{"formula": "Co1 Ni3", "sg": "#166", "xc": "HSE06", "remark": "doubtful: the cells may be in different spin or electronic states, so their differences needn't come from the stated change", "magnetic moment [μB/atom]": 1.1, "experimental value": "Co0.25Ni0.75 (alloy, Fm-3m): saturation moment per atom = 0.89 μB"}
{"formula": "Mg4SSe2Te", "sg": "R3m", "xc": "r2SCAN", "lowest optical phonon at the zone centre (negative if imaginary) [cm⁻¹]": 36.61}
{"formula": "LaInOSe2", "sg": "P4/nmm", "xc": "DSH", "computed smallest direct gap [eV]": 1.851}
{"formula": "Al1 Cu1 Rh2", "sg": "#225", "xc": "PET-OMat-S (machine-learned potential)", "lowest optical phonon at the zone centre (negative if imaginary) [cm⁻¹]": 168.5}
{"formula": "Mg2FeH6 (magnesium iron hydride)", "sg": "#225", "case": "at 20 GPa", "xc": "LDA", "electron effective mass [m_e]": 0.87}
{"formula": "Mo4 Ta1", "sg": "#139", "xc": "EAM (force field)", "volume [Å³/atom]": 16}
{"formula": "Al3 Ga1 Pt4", "sg": "#229", "xc": "RPA@r2SCAN", "remark": "doubtful: the cell and its end members may not have kept one structure", "energy of mixing from PtAl and PtGa in the Pm-3m structure [meV/atom]": 3.607}
{"formula": "Na3AlGa2O6", "sg": "C2/m", "xc": "PBEsol", "lattice constant a [Å]": 5.108, "lattice constant b [Å]": 8.846, "lattice constant c [Å]": 5.592, "density [g/cm³]": 4.572, "mean distance to the nearest neighbour [Å]": 2.059, "β of the conventional cell [°]": 107.7}
{"formula": "V3Cu", "sg": "Cmmm", "case": "at 20 GPa", "xc": "HSEsol", "density of states within about 0.2 eV of the Fermi level [states/eV per atom]": 0.569, "mean Fermi velocity [10⁵ m/s]": 4.823}
{"formula": "Cu1 Se1 Tl1", "sg": "#129", "xc": "LDA", "formation energy [eV/atom]": -0.2, "experimental value": "formation enthalpy = -81.37 kJ/mol (298 K, EMF of cells with a Cu+ solid electrolyte)"}
{"formula": "In1 Pt2 W1", "sg": "#123", "xc": "OFR2", "volume [Å³/atom]": 16}
{"formula": "Mo2 Se6 Ti1", "sg": "#156", "case": "(0001) biaxial strain, ε = -1%", "xc": "r2SCAN+D3(BJ)", "lattice constant a [Å]": 3.325, "lattice constant c [Å]": 19.32, "density [g/cm³]": 6.405, "mean distance to the nearest neighbour [Å]": 2.526, "shortest distance from Mo to its first shell of neighbours [Å]": 2.528, "longest distance from Mo to its first shell of neighbours [Å]": 2.530}
{"formula": "Au3AgZn4", "sg": "R-3m", "case": "+2.25% shear strain between [0001] and [11-20]", "xc": "PBEsol", "remark": "without LO-TO splitting", "highest zone-center phonon [cm-1]": 165}
{"formula": "Cs1 Fe1 Ge1 K1 Te4", "sg": "#23", "xc": "PET-OMat-S (machine-learned potential)", "volume [Å³/atom]": 37}
{"formula": "Ca2MgNSb", "sg": "P4/mmm", "xc": "PBEsol", "lowest optical phonon at the zone centre (negative if imaginary) [cm⁻¹]": 85.45}
{"formula": "ScCo2ZnGe2", "sg": "P-3m1", "xc": "r2SCAN", "resistivity times mean free path, ρλ (along c) [10⁻¹⁶ Ω m²]": 19.15}
{"formula": "Cs1 Mn1 Na1 Te2", "sg": "#119", "xc": "PBEsol", "magnetic moment [μB/atom]": 1.0}
{"formula": "As3 Ga5 N1 P1", "sg": "#8", "xc": "r2SCAN+D3(BJ)-ATM", "formation energy [eV/atom]": -0.4}
{"formula": "MoAs2", "sg": "Pa-3", "xc": "PBEsol", "formation energy [eV/atom]": 0.4}
{"formula": "Al5 Cu1", "sg": "#189", "xc": "MACE-MPA-0 (machine-learned potential)", "formation energy [eV/atom]": 0.0}
{"formula": "Cd3ZnS3Te", "sg": "Pm", "xc": "LDA", "transverse speed of sound in a polycrystal [km/s]": 1.945, "elastic Debye temperature [K]": 222.8}
{"formula": "Cu1 O2 S1 Si1", "sg": "#26", "xc": "PBEsol+D3", "remark": "doubtful: the run may have ended in a false, metastable or unconverged electronic or spin state", "largest spin moment on one atom [μB]": 0.001}
{"formula": "Fr2 I6 K1 Y1", "sg": "#225", "xc": "r2SCAN", "remark": "without LO-TO splitting", "highest zone-center phonon [cm-1]": 166}
{"formula": "CaMgSi (calcium magnesium silicide)", "sg": "#216", "xc": "HSE06", "computed band gap [eV]": 1.1, "experimental value": "CaMgSi (Pnma): band gap = 0.26 eV (photoemission)"}